First-principles data

In4AlN2As3 (space group R3m)
functional: BEEF-vdW
remark: doubtful: it includes the strain energy of another functional's geometry
enthalpy of formation: 0.00 eV per atom

HfTiSi (space group P31m, trigonal), point defect Sc_Ti, 1 in 9
functional: HSE06
DOS within ~0.4 eV of EF: 0.450 states/eV per atom

Cs2NiCl5 (space group I4mm, tetragonal)
functional: N12
maximum local spin moment: 0.630 Bohr magnetons

antiperovskite MgCo3C, point defect Li_Mg, 1 in 8
functional: PBEsol+DMFT
max. long-lived d moment (PM state): 0.402 Bohr magnetons
largest instantaneous d-electron local moment: 1.447 Bohr magnetons

ScNiGe (space group Pnma), (010) surface, 8.1 Å film
functional: LDA
DOS within ~0.2 eV of EF: 0.393 states/eV per atom

Rb5AgSb2 (space group R-3m, rhombohedral), point defect Va_Sb⁰, 32-atom cell
functional: vdW-DF-cx
remark: doubtful
net spin magnetic moment per cell: 0.011 Bohr magnetons
maximum local spin moment: 0.001 Bohr magnetons

Sn3Se2S4, sheet
functional: TPSS
enthalpy of formation: -0.45 eV per atom

B2InP2As (space group Pmm2, orthorhombic)
functional: PBEsol
DOS within ~0.4 eV of EF: 0.139 states/eV per atom

Mg4LaIr2 (space group P42/mnm, tetragonal)
functional: v2-sregTM
DOS within ~0.4 eV of EF: 0.412 states/eV per atom

W2MoS4Te2, sheet
functional: r2SCAN
remark: doubtful
E_vac − E_CBM: 3.39 eV

ScCu4ZnAl2 (space group P4/mmm, tetragonal)
functional: PBEsol
DOS within ~0.4 eV of EF: 0.384 states/eV per atom

SrRuFeGe2 (space group I-4m2), neutral Sr vacancy, 25-atom cell, from the pure elements
functional: PBEsol
defect formation enthalpy ΔHf: 3.56 eV

Mg4Zn3 (space group P6/mmm), Cd substituting for Mg (14-fold site), 1 in 24
functional: r2SCAN+D3(BJ)-ATM
DOS within ~0.4 eV of EF: 0.285 states/eV per atom

Au2Cu3 (space group Immm, orthorhombic)
functional: r2SCAN
DOS within ~0.2 eV of EF: 0.265 states/eV per atom

ScInZnSe3 (space group Cmcm), (110) surface, 3.7 Å film
functional: PET-OMat-S (machine-learned potential)
γ_surf: 0.44 J/m2

Ba4In2O (space group I41/amd), Zn substituting for In, 1 in 8
functional: r2SCAN
substitutional energy: 1.22 eV

(0001) Ni3Al surface (space group P63/mmc, hexagonal), 8.1 Å film
functional: PBEsol
DOS within ~0.2 eV of EF: 1.157 states/eV per atom
spin polarization near EF: -48.88 %
maximum local spin moment: 0.253 Bohr magnetons

AgAl5 (space group P3m1, trigonal), point defect Va_Al⁰ (site 2 of 10), 48-atom cell, Al-rich
functional: r2SCAN
defect formation enthalpy ΔHf: 0.44 eV

WVO4 (space group Pmn21, orthorhombic)
functional: r2SCAN
a: 2.838 Å
lattice constant b: 9.475 Å
cell length c: 4.740 Å
D_calc: 7.784 g/cm³
nearest-neighbor distance averaged over all atoms: 1.914 Å

FeCo2NiB4 (space group Pm, monoclinic), point defect Ru_Fe, 1 in 4
functional: PBEsol
DOS within ~0.4 eV of EF: 0.375 states/eV per atom

La2BiSbO4Te2 (space group Amm2)
functional: TM
me*: 0.18 m_0

BaAl2Ge2 (space group Fmmm, orthorhombic)
functional: SOGGA11
remark: doubtful: it relaxed to a cell whose proportions differ from the given one's by over 8%
mean atomic volume: 24.9 Å^3/atom
lab value: BaAl2Ge2 (I4/mmm): volume = 23.56 Å³/atom (diffraction)

γ-Si3N4
functional: AM05
calculated largest spacing between adjacent energy levels near the Fermi level: 3.282 eV
calculated E_gap (HOMO-LUMO): 3.282 eV
lab value: band gap = 4.8 eV (cubic spinel, powder, soft X-ray absorption and emission spectroscopy)

Ge3Se2Te (space group P21/m, monoclinic)
functional: LDA
remark: doubtful: it includes the strain energy of another functional's geometry
enthalpy of formation: -0.11 eV per atom